antiperovskite Rb3AuO [Pm-3m] / r2SCAN / cell volume per atom: 33.6 A^3/atom [expt.: volume = 33.29 Å³/atom (diffraction)]
MgAgAs-type TiPtGe, P = 12 GPa / PBEsol / cell volume per atom: 16.2 A^3/atom
potassium gallium bromide K4GaBr5 [I4, tetragonal], +3% isotropic strain within the (001) plane / WC / cell volume per atom: 36.2 A^3/atom
tin silicide Sn2Si3 [Imm2, orthorhombic] / PET-OMAD-S (machine-learned potential) / cell volume per atom: 25.3 A^3/atom
Ba-Mg-Zn compound BaMg2Zn2 [Cmmm, orthorhombic] / PET-OMat-S (machine-learned potential) / cell volume per atom: 26.5 A^3/atom
Cu2SiSe3 [Imm2, orthorhombic] / r2SCAN+SOC / cell volume per atom: 20.7 A^3/atom
ScZrS [P4/nmm] / SOGGA11 / cell volume per atom: 20.8 A^3/atom
V-Pd-Au compound VPd2Au [P4/mmm, tetragonal] / rev-vdW-DF2 / cell volume per atom: 15.1 A^3/atom
ScSe [P-6m2] / HSE12+SOC / cell volume per atom: 20.4 A^3/atom [expt.: ScSe (Fm-3m): volume = 20.09 Å³/atom (diffraction)]
silver(I) cyanide [P6mm, hexagonal] / PET-OMAD-S+D3(BJ) (machine-learned potential) (remark: doubtful: it relaxed to a cell whose proportions differ from the given one's by over 8%) / cell volume per atom: 15.4 A^3/atom
rhombohedral barium titanium oxide [R3m, rhombohedral], +1% isotropic strain within the (10-10) plane / PET-OMat-S (machine-learned potential) / cell volume per atom: 13.7 A^3/atom [expt.: unstrained BaTiO3 (R3m): volume = 12.84 Å³/atom (diffraction)]
RhGaS [Pmn21], -1% uniaxial strain along [010] / PBEsol / cell volume per atom: 15.7 A^3/atom